DFT results

Ba2NdSbO6 (R-3) was studied in r²SCAN, where its r2SCAN-BTE κ_l ∥ a at 300 K equals 1.38 W m⁻¹ K⁻¹, its r2SCAN lattice thermal conductivity κ_L in the b direction at 300 K from the phonon Boltzmann equation equals 1.38 W m⁻¹ K⁻¹, its κ_L along c at 300 K (r2SCAN-BTE) equals 1.49 W m⁻¹ K⁻¹, its MFP below which phonons contribute 50% of κ_lat at 300 K (r²SCAN, BTE) equals 1.7 nm, its κ_L (avg., isotopically pure, 300 K, r2SCAN-BTE) equals 1.42 W m⁻¹ K⁻¹ and its relative weight of four-phonon processes in the scattering of heat-conducting phonons at 300 K (r2SCAN Boltzmann transport) equals 26.9 %.
Li8In3 (R-3m) was studied in r2SCAN+rVV10, where its density ρ equals 3.32 g/cm^3, its energy above the convex hull of competing phases equals 6 meV per atom, its atomization energy per atom equals 2.19 eV atom⁻¹ and its D(E_F) equals 0.36 per eV per atom.
Within HSE06, Hg3HfSe2Cl6 (P21/c) is found to have a calculated band gap of 3.98 eV.
Within r²SCAN, Ag2NiF6 (P21/c) (temperature: 300) is found to have a relative weight of four-phonon processes in the scattering of heat-conducting phonons at 300 K (r2SCAN Boltzmann transport) of 14.5 % and a MFP below which phonons contribute 50% of κ_lat at 300 K (r²SCAN, BTE) of 6.3 nm.
AlSiTe3 (P-31m) was studied in G0W0@r2SCAN (with r2SCAN's spin-orbit coupling added), where its smallest vertical gap minus band gap by single-shot GW including spin-orbit effects equals 0.17 eV.
Within r2SCAN+D4, Y4BiTe3 (R-3m) is found to have an E_form of -1.45 eV atom⁻¹.
ferrous aluminate (I4_1/amd) was studied in r2SCAN+U, where its density ρ equals 4.26 g/cm^3 and its energy above the convex hull of competing phases equals -7 meV per atom. Measurements on FeAl2O4 (spinel, Fd-3m) find a density of 4.28 g/cm³ (298 K, X-ray).
Within r2SCAN+rVV10, CuAlSnSe4 (I-4) is found to have a B_0 of 42 GPa.
SrCo2(AsO4)2 (P-1) was studied in r2SCAN+U, where its shear modulus of elasticity equals 36 GPa and its Young's modulus equals 92 GPa.
Na3LiWO5 (P-1) was studied in HSE06, where its calculated minimum vertical gap between the valence and conduction bands equals 5.05 eV.
ordered CdTe0.75S0.25 (Pmn2_1) was studied in r2SCAN+rVV10, where its calculated band gap equals 1.22 eV.
TaRuSb (F-43m) was studied in Boltzmann equation in r2SCAN, where its relative coherence contribution to the lattice thermal conductivity at 300 K (BTE, r2SCAN) equals 0.29 %, its ratio of κ_L in the most conductive direction to that in the least conductive at 300 K (Boltzmann transport, r²SCAN) equals 1.00, its 300 K lattice thermal conductivity (LTC) in the lowest-κ direction from r2SCAN Boltzmann transport calculations equals 22.42 W m⁻¹ K⁻¹, its mean relative phonon linewidth at 300 K (BTE, r2SCAN) equals 0.49 % and its average κ_L at 300 K (BTE, r2SCAN) equals 22.42 W m⁻¹ K⁻¹.
Within HSE06, CdInPSe (Pmn2_1) is found to have a calculated minimum vertical gap between the valence and conduction bands of 1.39 eV.
Within HSE06, BiInO3 (Pna21) is found to have a calculated minimum vertical gap between the valence and conduction bands of 4.31 eV.
Within r²SCAN, Sc6CP2 (P21/c) is found to have a calculated band gap of 0.00 eV.
Within HSE06, Ba2ZnTeO6 (R-3m) is found to have a calculated band gap of 3.84 eV. In the lab, it shows a band gap of 3.52 eV (12-layer polytype, powder, UV-visible absorption).